Calculated properties

Calculations on orthorhombic intermetallic Fe₃CoPtNi in Amm2, #38 with EAM (force field) (remark: without LO-TO splitting) yield a highest phonon wavenumber at q = 0 (without LO–TO splitting) of 284 cm-1.
With SevenNet-0+D3(BJ) (machine-learned potential), we obtain for monoclinic W₂MoS₃Se₃ in Cm, #8 (remark: without LO-TO splitting) a highest phonon wavenumber at q = 0 (without LO–TO splitting) of 396 cm-1.
Calculations on orthorhombic intermetallic Ru₄CoNiAl₆ in Cmmm, #65 with SevenNet-0 (machine-learned potential) (remark: without LO-TO splitting) yield a highest phonon wavenumber at q = 0 (without LO–TO splitting) of 330 cm-1.
Calculations on BiSbTe3 in P2/m with DFT (LDA) (remark: without LO-TO splitting) yield a highest phonon wavenumber at q = 0 (without LO–TO splitting) of 160 cm-1. In experiments on BiSbTe3 (alloy, R-3m), the highest zone-centre phonon is 155.5 cm⁻¹ (Raman).
Calculations on monoclinic Nb₄V₂C₃N₃ in C2/m, #12 with PET-OMat-S (machine-learned potential) (remark: without LO-TO splitting) yield a highest phonon wavenumber at q = 0 (without LO–TO splitting) of 669 cm-1.
With SevenNet-l3i5 (machine-learned potential), we obtain for orthorhombic intermetallic Co₃Pd in Imm2, #44 (remark: without LO-TO splitting) a highest phonon wavenumber at q = 0 (without LO–TO splitting) of 278 cm-1.
Calculations on orthorhombic intermetallic Ru₃NiPt₂Al₆ in Cmmm, #65 with MACE-MPA-0 (machine-learned potential) (remark: without LO-TO splitting) yield a highest phonon wavenumber at q = 0 (without LO–TO splitting) of 374 cm-1.
With PET-MAD-S 1.6 (machine-learned potential), we obtain for orthorhombic ZrSnSe₄ (zirconium tin selenide) in Imma, #74 (remark: without LO-TO splitting) a highest phonon wavenumber at q = 0 (without LO–TO splitting) of 252 cm-1.
With DFT-PBE, we obtain for LiZrNbCu in Pmm2 (remark: without LO-TO splitting) a highest phonon wavenumber at q = 0 (without LO–TO splitting) of 458 cm-1.
With MACE-MPA-0 (machine-learned potential), we obtain for orthorhombic intermetallic Ni₂CuSn in Ama2, #40 (remark: without LO-TO splitting) a highest phonon wavenumber at q = 0 (without LO–TO splitting) of 226 cm-1.
Calculations on tetragonal intermetallic RuCuAl₄ in P4/mmm, #123 with DFT-PBEsol (remark: without LO-TO splitting) yield a highest phonon wavenumber at q = 0 (without LO–TO splitting) of 316 cm-1.
Calculations on monoclinic IrCoGeSi in P2₁, #4 with MACE-MPA-0 (machine-learned potential) (remark: without LO-TO splitting) yield a highest phonon wavenumber at q = 0 (without LO–TO splitting) of 421 cm-1.
Calculations on CoAuIn2Al2 in R-3m with DFT-PBE (remark: without LO-TO splitting) yield a highest phonon wavenumber at q = 0 (without LO–TO splitting) of 337 cm-1.
Calculations on Sc2In2AlN5 in Imm2 with DFT-PBE (remark: without LO-TO splitting) yield a highest phonon wavenumber at q = 0 (without LO–TO splitting) of 637 cm-1.
Calculations on rhombohedral ordered InP₀.₅Sb₀.₅ in R3m, #160 with MACE-MPA-0 (machine-learned potential) (remark: without LO-TO splitting) yield a highest phonon wavenumber at q = 0 (without LO–TO splitting) of 277 cm-1.
Calculations on rhombohedral PbCdTe₂ (lead cadmium telluride) in R-3m, #166 with DFT-PBE (remark: without LO-TO splitting) yield a highest phonon wavenumber at q = 0 (without LO–TO splitting) of 106 cm-1.
Calculations on orthorhombic FeNiF₄ (iron nickel fluoride) in Cmmm, #65 with DFT-PBEsol (remark: without LO-TO splitting) yield a highest phonon wavenumber at q = 0 (without LO–TO splitting) of 444 cm-1.
With PET-OMat-S (machine-learned potential), we obtain for tetragonal Mg₂SnSiN₄ in I-4, #82 (remark: without LO-TO splitting) a highest phonon wavenumber at q = 0 (without LO–TO splitting) of 748 cm-1.
With PET-OMat-S+D3(BJ) (machine-learned potential), we obtain for rhombohedral MgCd₂Zn₂Te₅ (magnesium cadmium zinc telluride) in R3m, #160 (remark: without LO-TO splitting) a highest phonon wavenumber at q = 0 (without LO–TO splitting) of 278 cm-1.
With rev-vdW-DF2, we obtain for an ultrathin sheet of orthorhombic BN (boron nitride) in Fmm2, #42 (3 layers) (remark: without LO-TO splitting) a highest phonon wavenumber at q = 0 (without LO–TO splitting) of 1351 cm-1.
With DFT-PBE, we obtain for rhombohedral ordered Sn₀.₂₅Si₀.₇₅C in R3m, #160 (remark: without LO-TO splitting) a highest phonon wavenumber at q = 0 (without LO–TO splitting) of 889 cm-1.
Calculations on orthorhombic NbWSi₄ (niobium tungsten silicide) in Cmmm, #65 with SevenNet-0 (machine-learned potential) (remark: without LO-TO splitting) yield a highest phonon wavenumber at q = 0 (without LO–TO splitting) of 325 cm-1.
Calculations on rhombohedral intermetallic Ru₂NiCu in R-3m, #166 with DFT-PBE (remark: without LO-TO splitting) yield a highest phonon wavenumber at q = 0 (without LO–TO splitting) of 245 cm-1.
Calculations on BaHfTe3 in Pnma with DFT-PBEsol (remark: without LO-TO splitting) yield a highest phonon wavenumber at q = 0 (without LO–TO splitting) of 173 cm-1.